Simulation summary

Q: What does HSE06@PBE give for Ga2AlAs3 in Imm2 (-1.6% uniaxial strain along [010])?
A: The calculated smallest direct gap is 1.574 eV.

Q: What does PBEsol give for SnSi2O6 in C222 (+4.5% biaxial strain in the (001) plane, other dimensions held)?
A: The calculated smallest direct gap is 2.894 eV.

Task: estimate the GW (G0W0 from PBE) result for InBN2 in P3m1.
Answer: calculated smallest direct gap 1.622 eV

Task: estimate the PBE result for ordered Mg0.5Zn0.5O in P3m1 (+3.6% uniaxial strain along [0001]).
Answer: calculated smallest direct gap 1.627 eV
Measurements on Mg0.5Zn0.5O (alloy, P63mc) find a band gap of 4.5 eV (film).

Q: What does PBE give for MgZnPI in P3m1?
A: The calculated smallest direct gap is 0.850 eV.

Task: estimate the PBE0@PBE result for Bi2Sb4SeTe8 in Cm.
Answer: calculated smallest direct gap 0.995 eV

Task: estimate the PBE result for alpha-Si3N4 in P31c (+1% biaxial strain in the (0001) plane).
Answer: calculated smallest direct gap 4.521 eV
In the lab, unstrained Si3N4 (P31c) shows an optical gap of 5.6 eV (powder, diffuse reflectance edge).

Q: What does PBEsol give for tetragonal PbTiO3 in P4mm (+2.4% biaxial strain in the (001) plane)?
A: The calculated smallest direct gap is 1.772 eV.

Task: estimate the HSE06 result for TiSiO4 in Cmmm (on the lattice of SnSiO4).
Answer: calculated smallest direct gap 2.465 eV

Q: What does HSE06@PBE give for Ga5AlSb6 in P3m1?
A: The calculated smallest direct gap is 0.717 eV.

Q: What does HSE06@PBE give for ordered Al0.625Ga0.375N in P-4 (-3.6% biaxial strain in the (100) plane)?
A: The calculated smallest direct gap is 4.428 eV.

Task: estimate the r2SCAN+D3(BJ) result for Al4TeSeS2 in P3m1 (at 1.5 GPa).
Answer: calculated smallest direct gap 1.781 eV

Q: What does PBE give for ordered Ta1.5Nb0.5O5 in Pmm2 (+4.5% uniaxial strain along [001], other dimensions held)?
A: The calculated smallest direct gap is 2.307 eV.

Q: What does PBEsol give for KLiBi2O6 in R32?
A: The calculated smallest direct gap is 0.271 eV.

Q: What does HSE06 give for Be2Cd2SeTe3 in C2?
A: The calculated smallest direct gap is 2.426 eV.

Q: What does PBE0@PBE give for BaCaW2O8 in I-4 (at 5 GPa)?
A: The calculated smallest direct gap is 6.849 eV.

Q: What does r2SCAN give for SrPbTi2O6 in P4/mmm (-2% biaxial strain in the (001) plane)?
A: The calculated smallest direct gap is 2.366 eV.

Task: estimate the PBE0 result for KScBr4 in Cmmm (+1.5% shear strain between [001] and [100]).
Answer: calculated smallest direct gap 4.524 eV

Task: estimate the r2SCAN+D3(BJ) result for B4N3P in P-6m2.
Answer: calculated smallest direct gap 0.208 eV

Task: estimate the r2SCAN result for WS3 in P-42_1m.
Answer: calculated smallest direct gap 1.452 eV

Q: What does HSE06@PBE give for Na2PtO2 in Immm?
A: The calculated smallest direct gap is 3.344 eV.

Task: estimate the SCAN result for delafossite AgTaN2 in R-3m (-0.5% biaxial strain in the (11-20) plane).
Answer: calculated smallest direct gap 1.364 eV

Q: What does HSE06@PBE give for Tl2InGaSe4 in I-42m (+4.5% uniaxial strain along [001])?
A: The calculated smallest direct gap is 1.326 eV.

Q: What does HSE06 give for zinc-blende AlP in F-43m (+1.2% biaxial strain in the (110) plane)?
A: The calculated smallest direct gap is 3.730 eV.
When unstrained AlP (F-43m) is measured, the smallest direct gap is 3.62 eV (experimental value from Madelung's handbook).